HSE06+BSE predicts that Li2AcAlSe3S [Cm] has an index of refraction n at a wavelength of 589 nm accounting for electron-hole attraction of 2.631.

r²SCAN predicts that Ag2LiInBr2Cl4 [P1] (on the lattice of Na2LiInBr2Cl4) has a mean nearest-neighbor separation of 2.611 Å and an average of the 6 shortest interatomic distances from the Ag site of 2.833 Å.

RPA@r²SCAN gives LiNbIrIn [F-43m] a formation energy per atom of -0.48 eV/atom.

MACE-MPA-0 (machine-learned potential) gives Cs2KRbS2 [P-4m2] a formation energy per atom of -1.00 eV/atom.

SevenNet-l3i5 (machine-learned potential) gives YTaO4 (yttrium orthotantalate) [Cmc21] a formation energy per atom of -3.18 eV/atom. Measurements on YTaO4 (M' monoclinic, P2/c) find a formation enthalpy of -2067 kJ/mol, or -3.571 eV/atom (powder, 298 K, oxide melt solution calorimetry with literature oxide enthalpies).

WC predicts that Ga5AlP4As2 [P3m1] has a mh* (harmonic average over directions) of 0.187 m_e.

PBEsol predicts that K6S2Se [I4/mmm] has a Hill-averaged shear modulus GH of 9.55 GPa, an isotropic Young's modulus in the Voigt–Reuss–Hill (VRH) scheme of 24.57 GPa, an elastic constant C11 of 31.36 GPa, an elastic constant C12 of 14.35 GPa and an elastic constant C13 of 11.60 GPa.

r²SCAN predicts that InAl2GaAs2Sb2 [Pm] has an electron effective mass of 0.09 m_e.

HSE06 gives Sc2InAl3As6 [Pm] a computed energy gap of 0.00 eV.

HSE06 predicts that Sc2AuIn [P4/mmm] has a cell volume per atom of 21.0 Å3/atom.

PET-OMAD-S (machine-learned potential) predicts that ScGaAl2N4 [Cmmm] has a bulk modulus B of 246 GPa.

PBEsol predicts that YSc3Al2N6 [P2/m] has a θD from elastic constants of 843.3 K.

PET-MAD-S 1.6 (machine-learned potential) predicts that Ti2PdN [P63/mmc] has a cell volume per atom of 12.6 Å3/atom.

HSE06 gives V4Co4SiGe3 [P-43m] (at 16 GPa) a computed energy gap of 1.57 eV.

LDA gives K3RbAg2Bi2 [Pm] a computed minimum direct band gap of 0.785 eV.

r²SCAN+D3(BJ) predicts that HfTiSe2Te2 [P2/m] (-2% [010] uniaxial strain) has a computed energy gap of 0.00 eV.

MACE-MPA-0 (machine-learned potential) gives TiRhAs [F-43m] (-1% [111] uniaxial strain) a cell volume per atom of 17.2 Å3/atom. Experiment gives unstrained TiRhAs (Pnma) a volume of 14.88 Å³/atom (diffraction).

vdW-DF2 predicts that CoV [Pm-3m] has a computed energy gap of 0.00 eV.

rVV10 predicts that NbCoMo4 [Cmm2] (under biaxial strain of +2.4% in the (001) plane) has a computed energy gap of 0.00 eV.

PET-OMAD-S (machine-learned potential) predicts that TaMoAs2 [Imm2] (+1% biaxial strain in the (100) plane) has a cell volume per atom of 16.6 Å3/atom.

LDA gives Nb2Mn3Sn [R-3m] (remark: doubtful: it includes the strain energy of another functional's geometry) a formation energy per atom of 0.13 eV/atom.

PBEsol gives Sc2Al [I4/mmm] an electrical resistivity at 300 K of 40.7 micro-ohm cm.

r²SCAN+rVV10 gives W2TiMoTe8 [Pmm2] (remark: without LO-TO splitting) a top zone-centre optical mode of 278 1/cm.

HISS gives RhPtNiAl3 [P3m1] ((0001) plane strained biaxially by -4.5%, remaining dimensions unchanged) a computed energy gap of 0.00 eV.